a hybrid's calculation of manganese's light (HSE06 ΔSCF on r2SCAN+U's structure, scaled to measurement) predicts that Ca₂Sn₃O₈ (R-3m) has an energy of Mn²⁺'s emission of 2.061 eV.
DFT-r2SCAN gives the (213) surface plane of WCr₂ (I4/mmm) a surface energy of 3.28 J/m².